Simulation summary

With PET-OMat-S (machine-learned potential), we obtain for LiRhAl2 (Fm-3m) a bulk modulus of 118 GPa.
Calculations on Cd4SSe3 (Pmmm) with MACE-MPA-0 (machine-learned potential) yield a bulk modulus of 60 GPa.
With PET-MAD-S 1.6 (machine-learned potential), we obtain for B1 hafnium(III) nitride a bulk modulus of 231 GPa. Experiment gives HfN (Fm-3m) a bulk modulus of 260 GPa.
With SevenNet-l3i5 (machine-learned potential), we obtain for Th (thorium) (Fm-3m) (face-centered cubic starting structure) a bulk modulus of 57 GPa. In the lab, it shows a bulk modulus of 57.8 GPa (single crystal, 200 K, from single-crystal elastic constants).
With PET-MAD-S 1.6 (machine-learned potential), we obtain for Hf4ZrCN4 (R3m) a bulk modulus of 220 GPa.
With PET-MAD-S 1.6 (machine-learned potential), we obtain for MgBeZn2S4 (R3m) a bulk modulus of 72 GPa.
Calculations on Sr2NF (strontium nitride fluoride) (R-3m) with SevenNet-0 (machine-learned potential) yield a bulk modulus of 56 GPa.
Calculations on Th2InH4 (I4/mcm) (on the lattice of Th2AlH4) with r²SCAN yield a bulk modulus of 118 GPa.
Calculations on NiSi (nickel monosilicide) (P2_13) (same cell size and shape as RuSi) with GGA-PBE yield a bulk modulus of 39 GPa. Experiment gives unstrained NiSi (P213) a bulk modulus of 161 GPa (powder, diamond anvil cell XRD at room temperature).
Calculations on HfSiC2 (P63mc) with SevenNet-l3i5 (machine-learned potential) yield a bulk modulus of 164 GPa.
With GGA-PBE, we obtain for Ba2PbTiO6 (Fm-3m) a bulk modulus of 131 GPa.
Calculations on Fe5Ni (P-6m2) with MACE-MPA-0 (machine-learned potential) (remark: not the ground state) yield a bulk modulus of 53 GPa.
Calculations on HfSSe (P3m1) with r²SCAN+D3(BJ) yield a bulk modulus of 37 GPa.
With SevenNet-l3i5 (machine-learned potential), we obtain for CoPd2Ni (Cm) a bulk modulus of 182 GPa.
Calculations on LiCa2GaO4 (P4/mmm) with MACE-MPA-0 (machine-learned potential) yield a bulk modulus of 99 GPa.
With PET-OMat-S (machine-learned potential), we obtain for MnFe2Ni (P4mm) a bulk modulus of 89 GPa.
Calculations on ZnSe (Fm-3m) with DFT-LDA yield a bulk modulus of 99 GPa. Experiment gives ZnSe (cubic ZnS type, F-43m) a bulk modulus of 60 GPa (mean cation polyhedral modulus, equals crystal's by symmetry).
With GGA-PBEsol, we obtain for body-centered cubic columbium a bulk modulus of 181 GPa. Experiment gives it a bulk modulus of 170 GPa (polycrystal, 293 K).
With CHGNet 0.3.0 (machine-learned potential), we obtain for rocksalt yttrium monoantimonide a bulk modulus of 53 GPa. In experiments on it, the bulk modulus is 66 GPa (NaCl type).
With PET-MAD-S 1.6 (machine-learned potential), we obtain for Li2CdSiSe4 (I-4) a bulk modulus of 35 GPa.
Calculations on wurtzite HgS (P63mc) with Stillinger-Weber (force field) yield a bulk modulus of 69 GPa. As measured, HgS (phase not stated) has a bulk modulus of 68.6 GPa.
Calculations on Sb2S3 (diantimony trisulfide) (R-3m) with SevenNet-0+D3(BJ) (machine-learned potential) yield a bulk modulus of 45 GPa. Experimentally, Sb2S3 (Pnma) has a bulk modulus of 26.9 GPa (pressure-volume equation of state).
With r²SCAN, we obtain for wurtzite InN (P63mc) (at 3 GPa) a bulk modulus of 154 GPa. In experiments on InN (wurtzite, P63mc) at ambient pressure, the bulk modulus is 139 GPa (X-ray).
Calculations on V2Se5 (Pbam) with PET-OMat-S (machine-learned potential) yield a bulk modulus of 47 GPa.